DFT results

bastnäsite-(Ce) (Ce(CO3)F)
functional: r2SCAN+U
valence-band separation E_v1 − E_v2 within the VBM spin channel: 0.00 eV
energy spacing ΔE between the α- and β-spin valence-band tops: 1.92 eV

K2PbBr4 in Cmmm, #65
functional: r2SCAN shifted to the HSE06 gap with spin–orbit coupling
index of refraction along a at a wavelength of 589 nm: 1.86
refractive index for 589 nm light polarised parallel to the b-axis: 1.89
index of refraction along c at a wavelength of 589 nm: 1.92

Rh2PdAl3 in P4/mmm, #123
functional: DFT (r2SCAN)
ε″ (interband, 3 eV): 7.6
ε″ (interband, 5 eV): 5.4

Ru2Sn13 in P-1, #2
functional: DFT (r2SCAN)
formation energy from the elements: 0.09 eV/atom

Sr2RhPdBi4 in Amm2
functional: r2SCAN+rVV10
NN Rh–Bi separation: 2.62 Å
NN Pd–Bi separation: 2.66 Å
NN Sr–Bi separation: 3.57 Å

Sr2BiOsO6 in C2/m
functional: hybrid DFT (HSE06)
calculated band gap: 2.01 eV

VFe2AlB4 in Pmmm
functional: DFT (r2SCAN)
elastic constant C11: 429 GPa
elastic constant C12: 135 GPa
elastic constant C13: 104 GPa
elastic constant C22: 554 GPa
elastic constant C23: 120 GPa
elastic constant C33: 490 GPa

EuMgNiH4 in P213, #198
functional: DFT (r2SCAN)
Bader volume averaged over Eu sites: 20.3 Å3
Bader volume averaged over Mg sites: 6.0 Å3
Bader volume averaged over Ni sites: 17.0 Å3
Bader volume averaged over H sites: 8.7 Å3

CaNi2O4 in Cmcm
functional: hybrid DFT (HSE06)
highest Ni on-site moment magnitude within atom-centered spheres: 0.96 μ_B
highest O on-site moment magnitude within atom-centered spheres: 0.10 μ_B

KScH2As2O8 in C2/c, #15
functional: DFT (r2SCAN)
V/N: 13.8 Å³/atom
measured: volume 13.69 Å³/atom (293 K, diffraction)

WRh5Zn4 in P4/mmm
functional: DFT (r2SCAN)
DOS(E_F) (with SOC): 0.54 per eV per atom
E_coh with spin-orbit coupling: 4.36 eV/atom

Zr4Mn2In5 in P2/m, #10
functional: DFT (r2SCAN)
net magnetic moment μ: 0.44 μ_B/atom

Li3MnPdO6 in C2, #5
functional: DFT (r2SCAN)
Mn atomic magnetic moment μ(Mn): 2.38 μ_B
Pd atomic magnetic moment μ(Pd): -0.17 μ_B

PtCuZn4 in C2/m, #12
functional: DFT (r2SCAN)
elastic constant C46: -0.6 GPa

Bi2ScCrO6 in P21/c, #14
functional: r2SCAN+U shifted to the HSE06 gap
refractive index for 589 nm light polarised parallel to the b-axis: 2.53
refractive index at 589 nm nearly normal to the ab plane: 2.55
589 nm refractive index along an indicatrix axis inclined at 8° to a: 2.57

CaSc4S6 in Cmcm, #63
functional: DFT (r2SCAN)
V_zz at the Ca nucleus: 3.09 ×10²¹ V/m²
Ca quadrupolar asymmetry parameter η_Q: 0.35
magnitude of C_Q(Ca): 3.05 MHz
highest-frequency Ca NQR line: 0.645 MHz